crystal  space group  system  expt.  theory  volume [Å³ per atom]
MgPtCu4  F-43m, #216  -  -  TPSS  13
MoPt  P4/mmm, #123  -  -  LDA  15
Ir3Sn2Pb  R32  -  -  PET-OMAD-S (machine-learned potential)  20
ordered Ta0.5Nb0.5Rh2Al3  I4/mmm, #139  -  -  r²SCAN+rVV10+SOC  14
B1 ZrC  -  (110) in-plane biaxial strain of -3%  unstrained ZrC (Fm-3m): volume = 12.98 Å³/atom (298 K, diffraction)  MS2  12
MgY2F8  C2/m, #12  -1.5% [010] uniaxial strain  -  PET-OMat-S (machine-learned potential)  13
HfTa3Rh4  Cm, #8  (001) in-plane biaxial strain of +1.6%  -  GGA-PBEsol  16
Cu3Ge  I4/mmm, #139  -  -  r²SCAN+rVV10  12
ordered In0.25Ga0.75Te0.75Se0.25  P3m1, #156  (0001) in-plane biaxial strain of +0.75%  -  rVV10  32
rock-salt TiN  -  (111) in-plane biaxial strain of -2%  unstrained TiN (Fm-3m): volume = 9.51 Å³/atom (diffraction)  PET-MAD-S 1.6 (machine-learned potential)  9
V3C2N  Immm, #71  (001) in-plane biaxial strain of +0.5%  -  MACE-MPA-0 (machine-learned potential)  9
BaPtZn2  R-3m, #166  -  -  HSE  24
CoPtMn  Imm2, #44  -  -  PET-OMat-S (machine-learned potential)  12
AgCu2SbTe4  I-42m  -1.5% biaxial strain in the (110) plane  -  HSE  29
HfZr2Ti3Nb3Pd3  Cmm2, #35  -  -  r²SCAN  18
HfTiMo2N4  P2/m  -  -  r²SCAN  10